A neutral vacancy on the Ti sublattice in a sheet of ordered Hf0.5Ti0.5S2 (periodic cell with 36 atoms) was studied in optB86b-vdW, where its theoretical max. energy gap near E_F equals 0.542 eV and its theoretical energy of the lowest unoccupied state relative to the highest occupied state equals 0.000 eV.

Ba-site La in Ba2O6PbZr in Fm-3m (1 of 8 replaced) was studied in vdW-DF-C09 (remark: doubtful: the moment doesn't fit the electron count, so bands are partly filled on this k-mesh), where its theoretical max. energy gap near E_F equals 1.980 eV and its theoretical energy of the lowest unoccupied state relative to the highest occupied state equals 0.000 eV.

ordered WS0.75Se1.25 in P3m1 was studied in PBE+D3(BJ), where its theoretical max. energy gap near E_F equals 0.716 eV and its theoretical energy of the lowest unoccupied state relative to the highest occupied state equals 0.716 eV.

Within HSE03, Ge-site Ga (site 1 of 3) in ordered Ge1.5Si1.5N4 in Cc (1 of 6 replaced) is found to have a theoretical max. energy gap near E_F of 3.832 eV and a theoretical energy of the lowest unoccupied state relative to the highest occupied state of 0.000 eV.

Sn3Ge3N8 in Pm was studied in HSE06@PBE, where its theoretical max. energy gap near E_F equals 2.059 eV and its theoretical energy of the lowest unoccupied state relative to the highest occupied state equals 2.059 eV.

ordered MoS0.5Se1.5 in P3m1 was studied in r²SCAN+rVV10, where its theoretical max. energy gap near E_F equals 0.759 eV and its theoretical energy of the lowest unoccupied state relative to the highest occupied state equals 0.759 eV.

Se-site Br (site 2 of 4) in Cd3SSe2 in Cm (Br doping level: 8.33%) was studied in DFT-LDA, where its theoretical max. energy gap near E_F equals 0.474 eV and its theoretical energy of the lowest unoccupied state relative to the highest occupied state equals 0.000 eV.

A neutral vacancy on the O sublattice (site 3 of 4) in ordered Sn0.5Ge0.25Si0.25O2 in Cmm2 (periodic cell with 24 atoms) was studied in DFT (r2SCAN), where its theoretical max. energy gap near E_F equals 1.908 eV and its theoretical energy of the lowest unoccupied state relative to the highest occupied state equals 1.908 eV.

Within DFT (PBEsol), F-site O in F6K2Pt in P-3m1 (O doping level: 5.56%) (remark: doubtful) is found to have a theoretical max. energy gap near E_F of 1.428 eV.

Within B3LYP, 4H-ZnS in P63mc is found to have a theoretical max. energy gap near E_F of 3.597 eV and a theoretical energy of the lowest unoccupied state relative to the highest occupied state of 3.597 eV. When ZnS (P63mc) is measured, the band gap is 3.85 eV (4H).

Within DFT (PBEsol), S-site Te in S3SbTl3 in R3m (1 of 12 replaced) is found to have a theoretical max. energy gap near E_F of 1.026 eV and a theoretical energy of the lowest unoccupied state relative to the highest occupied state of 1.026 eV. Measurements on undoped S3SbTl3 (R3m) find a band gap of 1.78 eV (optical spectroscopy).

Al-site Ga in ordered Sc0.5Al0.5N in R-3m (1 of 7 replaced) was studied in hybrid DFT (HSE06), where its theoretical max. energy gap near E_F equals 2.044 eV and its theoretical energy of the lowest unoccupied state relative to the highest occupied state equals 2.044 eV.

A neutral As antisite on the Si site in As2Cs2Si in Ibam (periodic cell with 30 atoms) was studied in PBE0@PBE (remark: doubtful), where its theoretical max. energy gap near E_F equals 1.021 eV.

Within DFT (PBEsol), a neutral Hg-on-Se antisite in HgZnSeTe in R3m (28-atom cell) is found to have a theoretical max. energy gap near E_F of 0.658 eV and a theoretical energy of the lowest unoccupied state relative to the highest occupied state of 0.000 eV.

A neutral vacancy on the O sublattice (site 6 of 6) in HgO8SSeZn in Pm (periodic cell with 24 atoms) was studied in HSE06@PBE, where its theoretical max. energy gap near E_F equals 3.433 eV and its theoretical energy of the lowest unoccupied state relative to the highest occupied state equals 3.433 eV.

Within hybrid DFT (HSE06), ordered Cd0.5Hg0.5Br2 in P-4m2 (at a (001) biaxial strain of +2%) is found to have a theoretical max. energy gap near E_F of 2.645 eV and a theoretical energy of the lowest unoccupied state relative to the highest occupied state of 2.645 eV.

A neutral vacancy on the As sublattice (next to 1 Al and 3 Ga) in AlAs3Ga2 in Cm (periodic cell with 30 atoms) was studied in DFT-LDA, where its theoretical max. energy gap near E_F equals 0.515 eV and its theoretical energy of the lowest unoccupied state relative to the highest occupied state equals 0.000 eV.

Neutral interstitial O in Hg2Te3Zn in C2 (periodic cell with 24 atoms) was studied in DFT (PBE), where its theoretical max. energy gap near E_F equals 0.643 eV and its theoretical energy of the lowest unoccupied state relative to the highest occupied state equals 0.643 eV.

A neutral vacancy on the In sublattice in ordered In0.5Ga0.5P in P3m1 (periodic cell with 36 atoms) was studied in WC (remark: doubtful), where its theoretical max. energy gap near E_F equals 0.519 eV. In experiments on undoped In0.5Ga0.5P (phase not stated), the band gap is 1.8 eV.

Ge substituting for As in Al4P3As in I-42m (under -0.5% of biaxial strain in the (001) plane, 1 in 4) was studied in DFT-LDA, where its theoretical max. energy gap near E_F equals 0.854 eV and its theoretical energy of the lowest unoccupied state relative to the highest occupied state equals 0.000 eV.

A freestanding sheet of InSb3Se3Te3 was studied in HSE06@PBE, where its theoretical max. energy gap near E_F equals 0.869 eV and its theoretical energy of the lowest unoccupied state relative to the highest occupied state equals 0.869 eV.

Al2TeSe in R3m was studied in PBEsol+D3, where its theoretical max. energy gap near E_F equals 0.754 eV and its theoretical energy of the lowest unoccupied state relative to the highest occupied state equals 0.754 eV.

ordered Ga0.5Al0.5N in P3m1 was studied in hybrid DFT (HSE06), where its theoretical max. energy gap near E_F equals 3.774 eV and its theoretical energy of the lowest unoccupied state relative to the highest occupied state equals 3.774 eV.

Within DFT (PBE), Na-site Li in CNNaO in R3m (1 of 8 replaced) is found to have a theoretical max. energy gap near E_F of 4.686 eV and a theoretical energy of the lowest unoccupied state relative to the highest occupied state of 4.686 eV.